Q: What does r2SCAN+rVV10 give for CaCrF5 (C2/c, #15)?
A: The largest local spin magnetic moment μ_spin is 2.365 μ_B.

Task: estimate the DFT-r2SCAN result for Bi substituting for Te (site 4 of 5) in CdHg3ZnTe5 (R3m) (1 in 20).
Answer: lattice constant a 4.581 angstrom, unit-cell edge length c 56.24 angstrom, mean dopant–neighbour distance over the 4 closest atoms 2.745 angstrom and relative change in volume per atom 0.053 %

Q: What does r2SCAN+rVV10 give for a neutral Ag-on-vanadium antisite in AgCu2VSe4 (P-42m, #111) (32-atom cell, from the pure elements)?
A: The E_f is 4.8 eV.

Q: What does DFT-PBEsol give for BaSnS3 (Pnma)?
A: The D_calc is 4.666 g/cm3, the mean NN distance is 2.642 angstrom, the lattice constant a is 6.497 angstrom, the b is 6.886 angstrom, the unit-cell edge length c is 11.21 angstrom and the average distance from Sn to its 3 nearest neighbors is 2.530 angstrom.
In the lab, it shows a = 8.53, b = 3.93, c = 14.52 Å (on the paper's own axes). In the lab, BaSnS3 (monoclinic) shows a density of 4.14 g/cm³ (experimental).

Task: estimate the PBEsol+D3 result for a 2D form of ordered In0.5Ga0.5S0.75Se0.25 (remark: doubtful).
Answer: valence band maximum below the vacuum level 6.2 eV

Task: estimate the MACE-MPA-0 (machine-learned potential) result for Fe2Co5Ge (Pbam, #55) (remark: without LO-TO splitting).
Answer: highest optical phonon frequency at Γ 265 cm^-1

Task: estimate the SG4 result for ordered Sr0.5Ca0.5CrO4(100) surface (I-4m2, #119) (3.7 Å film) (remark: doubtful: it includes the strain energy of another functional's geometry).
Answer: specific surface energy 0.3 J/m²

Task: estimate the DFT-PBEsol result for substitutional Si on the Sb site in CaPtSb (Pnma, #62) (1 in 8).
Answer: mean density of states in a window of roughly ±0.4 eV centred on EF 0.387 states/eV per atom

Task: estimate the HISS result for a neutral missing Hf atom in HfCo5 (F-43m, #216) (24-atom cell).
Answer: mean density of states in a window of roughly ±0.4 eV centred on EF 0.224 states/eV per atom

Q: What does DFT-PBEsol give for a neutral missing Cu atom (next to 3 Ag, 2 Au and 3 Sn) in Au4AgCu2Sn5 (P3m1, #156) (36-atom cell, from the pure elements)?
A: The E_f is 0.3 eV.

Q: What does DFT-PBEsol give for Cs2PdI2Cl4 (I4/mmm, #139)?
A: The theoretical largest spacing between adjacent energy levels near the Fermi level is 0.594 eV and the theoretical HOMO-LUMO energy gap ΔEHL is 0.594 eV.

Q: What does DFT-r2SCAN give for substitutional P on the vanadium site in NdVO4 (I41/amd, #141) (1 in 6) (remark: doubtful)?
A: The mean density of states in a window of roughly ±0.4 eV centred on EF is 0.321 states/eV per atom.